Computed values

Cs<sub>2</sub>SeF<sub>4</sub>Cl<sub>2</sub> (I4/m) | PBEsol | calculated widest gap near the Fermi level 3.065 eV | calculated gap between filled and empty levels 3.065 eV
Co4Ni5Pt (Amm2) | EAM (force field) | volume 11.2 Å³/atom
In<sub>7</sub>P<sub>2</sub>Sb<sub>5</sub> (Cm), neutral antisite In on the Sb sublattice (InSb) (site 4 of 5), 42-atom host supercell | r2SCAN | mean outward shift of the defect site's first shell of neighbours -0.019 Å | largest shift of a host atom 0.088 Å
YCu6Ga6 (C2/m), Zn substituting for Ga (site 3 of 3), 1 in 12 | SG4 (remark: doubtful: it includes the strain energy of another functional's geometry) | substitution energy 0.23 eV
InZnLaMg (F-43m) | r2SCAN | volume 24.5 Å³/atom
AlCoTa<sub>4</sub> (P4/mcc) | HSEsol | density of states within about 0.4 eV of the Fermi level 0.598 states/eV per atom
monoclinic V6C5 (C2/m) | r2SCAN | shortest distance between two atoms 1.917 Å
gadolinium fluorosulfide (P4/nmm) | PBE0 | calculated widest gap near the Fermi level 2.608 eV | calculated gap between filled and empty levels 2.608 eV | largest spin moment on one atom 6.982 μB [experiment: band gap 2.53 eV (optical absorption edge)]
Sn<sub>2</sub>Ge<sub>5</sub>Si<sub>5</sub> (P-4m2), substitutional Sb impurity at the Sn site (SbSn), 1/4 substitution | PBEsol | substitution energy 0.64 eV
AlPdPt<sub>2</sub> (P4/mbm) | r2SCAN+SOC | density of states within about 0.4 eV of the Fermi level 0.546 states/eV per atom
GaPt<sub>2</sub>Y (P6<sub>3</sub>/mmc), (11-20) face, slab thickness = 10.8 Å | r2SCAN | work function 3.95 eV
Cu<sub>4</sub>Ni (I4/mmm) | r2SCAN | lattice constant a 2.515 Å | lattice constant c 17.70 Å | density 9.282 g/cm³ | mean distance to the nearest neighbour 2.494 Å | shortest distance between two atoms 2.480 Å
TaZr<sub>4</sub>C<sub>4</sub> (I4/m), (100) face, slab thickness = 3.6 Å | HISS | density of states within about 0.2 eV of the Fermi level 0.496 states/eV per atom
SnTi<sub>4</sub>C<sub>2</sub>P (P-6m2), (11-20) face, slab thickness = 4.7 Å | PBEsol | density of states within about 0.2 eV of the Fermi level 0.682 states/eV per atom
CdMgO<sub>2</sub> (Pmmn), (010) face, slab thickness = 4.5 Å | HSE06 | ionization potential 5.71 eV
Cu<sub>3</sub>Ag (P4/mmm), (110) face, slab thickness = 5.7 Å | BEEF-vdW | work function 4.68 eV